Simulation summary

crystal & space group & system & theory & remark & result & observed \\
\hline
LaRu4P12 & Im-3 & - & DFT-PBEsol & - & a 8.037 Å; mass per unit volume 5.853 g cm⁻³; average nearest-neighbor distance ⟨dNN⟩ 2.350 Å & a = 8.06 Å (filled skutterudite) \\
rhombohedral nickel oxide (NiO) & R-3m, #166 & - & HSE03 & - & calculated band gap 4.37 eV & band gap 4.0 eV (powder, O K-edge x-ray emission and absorption) \\
rhombohedral Sn2WSiO8 & R3m, #160 & at 1 GPa & DFT-PBEsol & - & volume per atom 26.2 Å³/atom & - \\
rhombohedral BiAlO3 & R3m, #160 & - & DFT-PBEsol & - & formation enthalpy -2.16 eV atom⁻¹ & - \\
tetragonal scandium tantalate (ScTaO4) & P-4m2, #115 & - & DFT-PBE & doubtful: it includes the strain energy of another functional's geometry & formation enthalpy -3.00 eV atom⁻¹ & - \\
rhombohedral In2AlGaS6 & R3, #146 & - & DFT-PBE & - & volume per atom 20.4 Å³/atom & - \\
NbAl5 & R-3c & - & PET-OMat-S (machine-learned potential) & - & elastic modulus C44 88.26 GPa & - \\
tetragonal GeZrO3 & I4/m, #87 & at 1 GPa & HSE06@PBE & - & calculated min. direct gap 2.869 eV & - \\
rhombohedral Ga5AlN6 & R3, #146 & +1.6% uniaxial strain along [0001] & DFT-PBE & - & mean lateral strain ε_lat -0.272 % & - \\
hexagonal K6ZnS4 & P63mc, #186 & - & HSE06@PBE & - & calculated min. direct gap 3.049 eV & - \\
CaMnN2 & P63/mmc & +1.5% biaxial strain in the (11-20) plane & rSCAN & - & magnetic moment 0.75 μB per atom & - \\
orthorhombic CeNiSi2 & Cmcm, #63 & -2% biaxial strain in the (001) plane & MACE-MPA-0 (machine-learned potential) & - & volume per atom 16.7 Å³/atom & - \\